## Au2CuIn (Pmm2, no. 25), keeping the Au2AgIn lattice
revTPSS results
electronic density of states near the Fermi level (within about 0.2 eV): 0.290 states/eV per atom
Fermi-surface average of vF: 10.52 10⁵ m/s

## Ti3Mn3Sn2 (P-6m2, no. 187)
PBEsol results
remark: doubtful
magnetic moment: 0.66 μB per atom

## Cu2Co3Pt (Cmmm, no. 65)
revPBE results
electronic density of states near the Fermi level (within about 0.2 eV): 1.236 states/eV per atom
spin polarization around the Fermi energy: -69.93 %
maximum atom-resolved spin moment: 1.668 μB

## Ag4CuNiSn2 (Pm, no. 6), biaxial ε∥ = +0.8%, (100) plane
PBE results
length of lattice vector a: 5.188 Å
lattice constant b: 4.645 Å
c: 5.874 Å
crystallographic density Dx: 9.289 g/cc
average nearest-neighbor distance: 2.760 Å
shortest Ni–neighbor distance in the first coordination shell: 2.702 Å

## ordered In0.75Ga0.25P (Cm, no. 8)
HSE06@PBE results
theoretical smallest direct gap: 1.312 eV
measured: In0.75Ga0.25P (P63mc): band gap 1.6 eV (nanostructure, 10 K, photoluminescence assigned to band-to-band emission)

## Li2PbHfSe4 (Pmm2, no. 25), at 2 gigapascals
PBEsol results
theoretical smallest direct gap: 0.436 eV

## ordered Sn0.25Si0.75 (P3m1, no. 156), +3.6% uniaxial strain parallel to [1-100]
r2SCAN results
theoretical energy gap: 0.00 eV

## Ti2Si2MoC5 (R3m), -0.5% biaxial strain in the (10-10) plane
PBE results
theoretical energy gap: 0.00 eV

## AlLuO3 (C2/m)
PBE results
formation energy: -3.19 eV atom⁻¹

## ordered YGa1.5Al0.5N3 (Cm, no. 8)
r2SCAN results
crystallographic density Dx: 5.250 g/cc
average nearest-neighbor distance: 1.977 Å
length of lattice vector a: 11.24 Å
lattice constant b: 3.339 Å
c: 9.221 Å
lattice angle β of the conventional cell: 114.5 degrees

## LuMn4Al8 (I4/mmm, no. 139), at 8 gigapascals
PBEsol results
electronic density of states near the Fermi level (within about 0.4 eV): 0.598 states/eV per atom

## anatase TiO2 (I41/amd)
GFN1-xTB (tight binding) results
V/N: 10.2 Å³ per atom
measured: volume 11.17 Å³/atom (diffraction)

## RbK2Mn2F7 (I4/mmm)
r2SCAN results
remark: not the ground state
V/N: 15.9 Å³ per atom

## B2 TiCu (Pm-3m)
LDA results
V/N: 13.6 Å³ per atom
measured: TiCu (P4/mmm): volume 14.08 Å³/atom (diffraction)

## ordered Sn0.5Ge0.5S0.25Se0.75 (Pm, no. 6)
LDA results
remark: doubtful
electron band mass: 0.22 mₑ

## Mg3SbBi (P3m1, no. 156), biaxial ε∥ = -0.8%, (0001) plane
PBEsol results
remark: doubtful: the gap is so narrow that the bands may be crossed or inverted
theoretical smallest direct gap: 0.591 eV

## SnSiSe4 (C2), -3% biaxial strain in the (010) plane
HSE06@PBE results
theoretical energy gap: 1.67 eV

## PdMnSb (I-4m2, no. 119)
PBEsol results
remark: not the ground state
crystallographic density Dx: 8.135 g/cc
average nearest-neighbor distance: 2.658 Å
length of lattice vector a: 4.370 Å
c: 6.052 Å
avg. NN distance at the Pd site (8 neighbors): 2.658 Å

## high-temperature hexagonal CsCuCl3 (P63/mmc)
PBE results
electronic density of states near the Fermi level (within about 0.2 eV): 0.815 states/eV per atom
spin polarization around the Fermi energy: -98.53 %
maximum atom-resolved spin moment: 0.531 μB
measured: CsCuCl3 (phase not stated): ordered moment 0.58 μB (for Cu, 4.2 K, neutron diffraction)

## CaZrO3 (calcium zirconium trioxide) (P4mm, no. 99)
AM05 results
min. optical phonon freq. at Γ (imag. as negative): 70.14 1/cm

## CdI2-type magnesium diiodide
PBE+rVV10L results
bulk elastic modulus: 14 GPa

## LuBa2Cu3O6 (P4/mmm, no. 123)
PBEsol results
remark: doubtful: the average over energy may be far from the value at the Fermi level itself, and can even change the other way
electronic density of states near the Fermi level (within about 0.4 eV): 0.381 states/eV per atom

## Li2TaSbO6 (R3, no. 146)
LDA results
remark: doubtful: it includes the strain energy of another functional's geometry
formation energy: -2.51 eV atom⁻¹

## ordered W0.75Mo0.25O3 (P4, no. 75), biaxial ε∥ = +0.75%, (001) plane
MACE-MPA-0 (machine-learned potential) results
energy relative to the unstrained structure: 0.681 meV atom⁻¹
mean in-plane stress σ∥ (positive = tensile): 1.105 GPa

## Cs2TlScBr6 (Fm-3m, no. 225)
PBE results
V/N: 40.6 Å³ per atom

## Sr3MnSi2O8 (C2/c, no. 15)
PBE+U results
magnetic moment: 0.36 μB per atom

## SnSi2O6 (C222, no. 21), biaxial ε∥ = -0.8%, (001) plane
MACE-MPA-0 (machine-learned potential) results
V/N: 16.4 Å³ per atom

## cubic CsO4Cl (F-43m, no. 216)
PW91 results
theoretical smallest direct gap: 5.161 eV

## GaNbCGe (R3m, no. 160)
PET-OMAD-S (machine-learned potential) results
bulk elastic modulus: 112 GPa

## WSO6 (P4/mmm)
MACE-MPA-0 (machine-learned potential) results
C44: 79.89 GPa

## FeMn (Pm-3m, no. 221), at 10 gigapascals
PBE results
magnetic moment: 1.52 μB per atom

## WFe2B3 (Amm2, no. 38)
SevenNet-l3i5 (machine-learned potential) results
V/N: 8.9 Å³ per atom